OsB2 (P63/mmc): calculated and measured properties

### Lattice constant a
| source | value | notes |
|---|---|---|
| DFT-r2SCAN | 2.93 Å | calculated |
| DFT-PBEsol | 2.921 Å | calculated |
| expt. | 2.916 Å | powder X-ray diffraction |

### Lattice constant c
| source | value | notes |
|---|---|---|
| DFT-r2SCAN | 7.292 Å | calculated |
| DFT-PBEsol | 7.301 Å | calculated |
| expt. | 7.376 Å | powder X-ray diffraction |